DFT results

BeGeP2 in I-42d, -3% uniaxial strain along [001] by PET-OMat-S (machine-learned potential) (remark: without LO-TO splitting) → highest optical phonon frequency at Γ 606 cm^-1
strontium manganese cobalt oxide Sr2MnCoO6 in Fm-3m, -2.4% strain along the [110] axis, no transverse cell relaxation by PBE → D(E) averaged from about 0.2 eV below to about 0.2 eV above E_F 0.747 states/eV per atom, near-E_F spin polarization -11.41 %, largest atomic spin magnetic moment 2.707 μ_B, strain energy 6.185 meV/atom, uniaxial stress σ (positive in tension) -6.778 GPa
hafnium tungsten carbide Hf4WC5 in R-3m, (0001) plane strained biaxially by +1% by PBE → D(E) averaged from about 0.2 eV below to about 0.2 eV above E_F 0.199 states/eV per atom
ordered PbS0.5Se0.5, freestanding sheet by PBEsol (remark: doubtful) → CBM depth below vacuum 3.06 eV
Hf3ZrTiN5 in Imm2, +0.75% biaxial strain in the (001) plane by PBE → volume per atom 11.5 Å^3/atom
lithium calcium gallium telluride Li3CaGaTe4 in P-43m by PBEsol → electron band mass 0.24 m_e
ordered KCl0.5Br0.5 in R-3m, (0001) plane strained biaxially by -1.6% by MACE-MPA-0 (machine-learned potential) → volume per atom 34.5 Å^3/atom
HfNiSi in F-43m by PBEsol (remark: doubtful) → ε_∞ (isotropic average) 19.63, directionally averaged long-wavelength refractive index 4.430
Pb2BiPS6 in C2/m by PET-OMat-S (machine-learned potential) (remark: without LO-TO splitting) → highest optical phonon frequency at Γ 309 cm^-1
niobium lead sulfide NbPbS2 in P63/mmc by r2SCAN → volume per atom 22.0 Å^3/atom
ordered Rb0.5K0.5CdF3 in Fm-3m by SevenNet-l3i5 (machine-learned potential) → minimum optical phonon frequency ω_min at the Γ point (imaginary modes negative) -83.57 cm^-1
zinc-blende SnC, uniaxial strain ε = -0.8% along [110] by PBEsol+D3(BJ) → volume per atom 15.5 Å^3/atom
Hf4CN2 in Cmme, under 2.5 GPa pressure by PW91 → D(E) averaged from about 0.4 eV below to about 0.4 eV above E_F 0.479 states/eV per atom
lead niobium titanium oxide Pb2NbTiO6 in P4/mmm, (110) plane strained biaxially by +2.4% by PBEsol → strain energy 12.36 meV/atom, average in-plane normal stress (+ tensile, − compressive) 6.522 GPa
AuAlBr4 in Cmmm by PBEsol (remark: doubtful: the gap is so narrow that the bands may be crossed or inverted) → computed smallest direct gap 0.227 eV
TlAlTe2 in I4/mcm by PET-OMAD-S (machine-learned potential) → minimum optical phonon frequency ω_min at the Γ point (imaginary modes negative) 23.83 cm^-1
GdLuO3 in P3m1 by PBEsol → unit-cell parameter a 3.618 Å, lattice constant c 5.746 Å, mass density 9.691 g/cm3, average nearest-neighbor distance 2.237 Å
ordered Hg0.25Zn0.75S0.5Te0.5 in P3m1 by rev-vdW-DF2 → computed band-gap energy 0.00 eV
Ti3MoSi3Ge in Pm by PBE → distance from molybdenum to the closest atom in its first coordination shell 2.572 Å, longest Mo bond length in the first coordination shell 2.787 Å
CdPSe3 in R-3, +2% biaxial (0001) strain at constant perpendicular cell length by r²SCAN+D3(BJ) → average nearest-neighbor distance 2.329 Å, distance from cadmium to the closest atom in its first coordination shell 2.852 Å, longest Cd bond length in the first coordination shell 2.887 Å
Ti4MoC5 in R-3m by PET-MAD-S 1.6 (machine-learned potential) → G_VRH 167.9 GPa, VRH Young's modulus 411.5 GPa, single-crystal elastic constant C11 467.7 GPa, single-crystal elastic constant C12 135.3 GPa, single-crystal elastic constant C13 149.6 GPa, single-crystal elastic constant C33 442.4 GPa
moganite (SiO2) in C2/c, uniaxial strain ε = +1% along [001] by mBJ → computed smallest direct gap 8.681 eV [measured: unstrained SiO2 (P42/mnm): optical gap = 8.75 eV (single crystal, 290 K, optical absorption threshold)]
Na2Zn2O3 in P43212 by PET-OMat-S+D3(BJ) (machine-learned potential) → volume per atom 12.9 Å^3/atom [measured: Na2Zn2O3 (P21/c): volume = 12.91 Å³/atom (diffraction)]
TiNiCuZn intermetallic in P4mm by PBE → D(E) averaged from about 0.2 eV below to about 0.2 eV above E_F 0.744 states/eV per atom, average v_F 3.045 10⁵ m/s